Task: estimate the LDA result for Ir<sub>3</sub>Co intermetallic (I4/mmm, tetragonal).
Answer: D(E) averaged from about 0.2 eV below to about 0.2 eV above E<sub>F</sub> 1.229 states/eV per atom, mean Fermi velocity ⟨v<sub>F</sub>⟩ 4.229 10⁵ m/s and max. atomic spin moment m<sub>s</sub> 0.000 μB

Q: What does r2SCAN give for Ca<sub>2</sub>LuRuO<sub>6</sub> (calcium lutetium ruthenium oxide) (C2/m, monoclinic)?
A: The CBM effective mass is 0.86 m_e.

Task: estimate the r2SCAN result for Cd<sub>5</sub>ZnS<sub>2</sub>Te<sub>4</sub> (Cm, monoclinic).
Answer: harmonic mean of the directional hole effective masses 0.247 m_e

Task: estimate the PBE0 result for LN-type zinc metastannate ((11-20)-plane biaxial strain: +1.5%, cell clamped out of plane).
Answer: computed E<sub>g</sub> (direct) 3.575 eV
Experiment gives unstrained ZnSnO3 (R3c) a band gap of 3.4 eV.

Q: What does PBEsol give for CoNiAl2 (Amm2)?
A: The mass per unit volume is 5.908 g/cm³, the mean distance to the closest neighbouring atom is 2.349 Å, the unit-cell edge length a is 3.997 Å, the lattice constant b is 2.661 Å, the c is 9.068 Å and the mean first-shell distance ⟨R⟩ for the Al site is 2.484 Å.

Q: What does r2SCAN give for MnAlB (C2/m) (+3.6% biaxial strain in the (001) plane)?
A: The V/N is 10.7 Å3/atom.

Task: estimate the optB86b-vdW+SOC result for MnTiCl6 (R-3).
Answer: computed E<sub>gap</sub> 1.11 eV

Q: What does HSE06 give for Tl<sub>2</sub>MnF<sub>4</sub> (thallium manganese fluoride) (I4/mmm, tetragonal) (lattice parameters set to Cs<sub>2</sub>MnF<sub>4</sub> values)?
A: The max. atomic spin moment m<sub>s</sub> is 4.643 μB.

Task: estimate the PET-OMAD-S+D3(BJ) (machine-learned potential) result for Ga<sub>3</sub>Se<sub>2</sub>S (P3m1, trigonal) (+1.5% (0001) biaxial strain).
Answer: V/N 22.4 Å3/atom

Q: What does MACE-MPA-0 (machine-learned potential) give for PdRuSi<sub>2</sub> (palladium ruthenium silicide) (P4mm, tetragonal) (remark: without LO-TO splitting)?
A: The highest phonon wavenumber at q = 0 (without LO–TO splitting) is 362 cm^-1.

Q: What does SevenNet-l3i5 (machine-learned potential) give for PbCdSe<sub>2</sub> (lead cadmium selenide) (P3m1, trigonal) (under an applied pressure of 8 GPa)?
A: The V/N is 28.8 Å3/atom.

Q: What does HSE06 give for ScPt<sub>5</sub>As (scandium platinum arsenide) (P4/mmm, tetragonal)?
A: The V/N is 16.1 Å3/atom.

Q: What does PET-OMat-S (machine-learned potential) give for NaHg2AlS4 (I-42m) (remark: without LO-TO splitting)?
A: The highest phonon wavenumber at q = 0 (without LO–TO splitting) is 418 cm^-1.

Q: What does PET-MAD-S 1.6+D3(BJ) (machine-learned potential) give for C<sub>10</sub>H<sub>8</sub>N<sub>2</sub>S<sub>2</sub> (P2<sub>1</sub>/c, monoclinic) (under an applied pressure of 3 GPa)?
A: The V/N is 9.1 Å3/atom.
Experiment gives C10H8N2S2 (P21/c) at ambient pressure a volume of 10.94 Å³/atom (153 K, diffraction).

Task: estimate the optB88-vdW result for post-perovskite magnesium metagermanate (+1% (001) biaxial strain).
Answer: CBM effective mass 0.28 m_e

Task: estimate the PBEsol result for MgHgZn<sub>2</sub>TeSe<sub>3</sub> (Cm, monoclinic) ((001)-plane biaxial strain: +3%, cell clamped out of plane).
Answer: harmonic mean of the directional hole effective masses 0.191 m_e, total energy per atom referenced to zero strain 14.75 meV atom⁻¹ and ⟨σ<sub>∥</sub>⟩ (tension positive) 2.928 GPa

Task: estimate the HISS result for PtPd<sub>2</sub>Zn<sub>6</sub> intermetallic (C2/m, monoclinic).
Answer: V/N 14.2 Å3/atom

Task: estimate the PBEsol result for ZrTiVN<sub>4</sub> (zirconium titanium vanadium nitride) (Cmc2<sub>1</sub>, orthorhombic).
Answer: computed E<sub>gap</sub> 0.00 eV

Task: estimate the r2SCAN result for Y<sub>5</sub>HfN<sub>6</sub> (yttrium hafnium nitride) (C2/m, monoclinic) (under an applied pressure of 15 GPa).
Answer: unit-cell edge length a 5.770 Å, lattice constant b 9.991 Å, c 5.765 Å, mass per unit volume 7.495 g/cm³, mean distance to the closest neighbouring atom 2.296 Å and d<sub>min</sub>(N–first shell) 2.252 Å

Task: estimate the r²SCAN+D3(BJ) result for In<sub>2</sub>Al<sub>3</sub>PAs<sub>4</sub> (Imm2, orthorhombic) (remark: doubtful: it includes the strain energy of another functional's geometry).
Answer: ΔH<sub>f</sub> -0.50 eV per atom

Q: What does r2SCAN give for CdBi<sub>2</sub>O<sub>6</sub> (cadmium bismuth oxide) (P-31m, trigonal) (under an applied pressure of 7.5 GPa)?
A: The unit-cell edge length a is 5.509 Å, the c is 4.557 Å, the mass per unit volume is 8.685 g/cm³, the mean distance to the closest neighbouring atom is 2.119 Å and the mean distance between the cadmium site and the 6 closest atoms is 2.278 Å.

Task: estimate the r²SCAN+rVV10 result for HfZrTaS6 (P3m1).
Answer: D(E) averaged from about 0.2 eV below to about 0.2 eV above E<sub>F</sub> 0.288 states/eV per atom

Task: estimate the LDA result for Re<sub>3</sub>S<sub>5</sub>Se (P3m1, trigonal).
Answer: D(E) averaged from about 0.2 eV below to about 0.2 eV above E<sub>F</sub> 0.982 states/eV per atom

Task: estimate the r²SCAN+rVV10 result for RhCuF<sub>6</sub> (rhodium copper fluoride) (Cm, monoclinic).
Answer: net magnetic moment μ 0.25 μ_B/atom